DFT results

1. EuOH in R-3m, rhombohedral: DFT (PBEsol) (remark: without LO-TO splitting) highest phonon wavenumber at q = 0 (without LO–TO splitting) 925 1/cm
2. Si2CN4 in Aea2, -0.5% biaxial strain in the (001) plane: DFT (r2SCAN) (remark: without LO-TO splitting) highest phonon wavenumber at q = 0 (without LO–TO splitting) 2352 1/cm
3. MgNiP in P4/nmm, tetragonal: DFT (r2SCAN) (remark: without LO-TO splitting) highest phonon wavenumber at q = 0 (without LO–TO splitting) 356 1/cm
4. Cd4SSe3 in P-4m2: DFT (PBEsol) (remark: without LO-TO splitting) highest phonon wavenumber at q = 0 (without LO–TO splitting) 258 1/cm
5. calcite calcium carbonate in R-3c, rhombohedral: DFT (PBEsol) (remark: without LO-TO splitting) highest phonon wavenumber at q = 0 (without LO–TO splitting) 1432 1/cm [measured: CaCO3 (calcite, R-3c): highest zone-centre phonon 1440 cm⁻¹ (powder, film, micro-Raman)]
6. Fr5CuO2Te in P4/mmm, tetragonal, -3% isotropic strain within the (110) plane: DFT (r2SCAN) (remark: without LO-TO splitting) highest phonon wavenumber at q = 0 (without LO–TO splitting) 627 1/cm
7. beta-bismuth tetratitanate, (001) in-plane biaxial strain of +2%, no out-of-plane cell relaxation: DFT (r2SCAN) (remark: without LO-TO splitting) highest phonon wavenumber at q = 0 (without LO–TO splitting) 870 1/cm
8. La3Y3Zn3AlGa2 in Imm2: MACE-MPA-0 (machine-learned potential) (remark: without LO-TO splitting) highest phonon wavenumber at q = 0 (without LO–TO splitting) 195 1/cm
9. Ti2CuPd5 in I4/mmm, tetragonal: CHGNet 0.3.0 (machine-learned potential) (remark: without LO-TO splitting) highest phonon wavenumber at q = 0 (without LO–TO splitting) 186 1/cm
10. Sn3SiGe4 in Amm2, orthorhombic, -0.5% isotropic strain within the (100) plane: MACE-MPA-0 (machine-learned potential) (remark: without LO-TO splitting) highest phonon wavenumber at q = 0 (without LO–TO splitting) 301 1/cm
11. ScHfZr3 in Cm, monoclinic, +0.8% isotropic strain within the (001) plane: DFT (PBEsol) (remark: without LO-TO splitting) highest phonon wavenumber at q = 0 (without LO–TO splitting) 197 1/cm
12. CrSnO2 in P6_3/mmc, hexagonal: PET-OMat-S (machine-learned potential) (remark: without LO-TO splitting) highest phonon wavenumber at q = 0 (without LO–TO splitting) 576 1/cm
13. MgAg2SnSe4 in P-42m, +3% uniaxial strain along [001], other dimensions held: DFT (PBEsol) (remark: without LO-TO splitting) highest phonon wavenumber at q = 0 (without LO–TO splitting) 273 1/cm
14. PbSi4C4Sn in P3m1, trigonal, in the GeSi4C4Sn lattice: hybrid DFT (HSE06) (remark: without LO-TO splitting) highest phonon wavenumber at q = 0 (without LO–TO splitting) 936 1/cm
15. Hf2PtNiGe2 in R3m, rhombohedral, in the Ti2PtNiGe2 lattice: DFT (r2SCAN) (remark: without LO-TO splitting) highest phonon wavenumber at q = 0 (without LO–TO splitting) 292 1/cm
16. H5NBr2 in Imm2, orthorhombic, at p = 2 GPa: rVV10 (remark: without LO-TO splitting) highest phonon wavenumber at q = 0 (without LO–TO splitting) 3138 1/cm